Calculated properties

Compound	Space group	System	Functional	Remark	Result	measured
LaPd	P63/mmc	-	r²SCAN+rVV10	-	mean density of states in a window of roughly ±0.2 eV centred on EF 0.664 states/eV per atom; avg. Fermi velocity vF 4.605 10⁵ m/s	-
Bi₅As₄Te	Immm	under an applied pressure of 2 GPa	SevenNet-l3i5 (machine-learned potential)	-	mean atomic volume 28 Å^3/atom	-
C2H8ClN5O	P-1	-4.5% uniaxial strain along [001]	DFT-LDA	doubtful	electron band mass 5.78 m₀	-
ordered ZnS₀.₅Se₀.₅	Pmmn	-	r²SCAN	-	enthalpy of formation -0.6 eV/atom	-
LiNbIrAl	P4̄2m	-	PET-OMat-S (machine-learned potential)	-	enthalpy of formation -0.5 eV/atom	-
La₆P₂SbAs₃	Cm	at the lattice parameters of Y₆P₂SbAs₃	r²SCAN+D3(BJ)-ATM	-	mean density of states in a window of roughly ±0.4 eV centred on EF 0.185 states/eV per atom	-
CaSnN₂	Pmmn	-	GGA-PBEsol	-	calculated Eg^dir 0.941 eV	CaSnN2 (R-3m): band gap = 2.3 eV (UV-vis diffuse reflectance)
hexagonal TiB₂	-	-	SCAN	-	mean atomic volume 8 Å^3/atom	volume = 8.59 Å³/atom (diffraction)
MnGe₃SSe₃	Cm	-	GGA-PBEsol	not the ground state; without LO-TO splitting	highest Γ-point phonon frequency 200 cm-1	-
Nb₆GeSb	Pm3̄	-	OFR2	doubtful: the average over energy may be far from the value at the Fermi level itself, and can even change the other way	mean density of states in a window of roughly ±0.2 eV centred on EF 1.156 states/eV per atom	-
MgAl3	I4/mmm	on the lattice of VAl3	HSEsol	-	calculated Eg 0.0 eV	-
Rh4NiAl5	P4/mmm	-	GGA-PBEsol	-	bulk modulus 204 GPa	-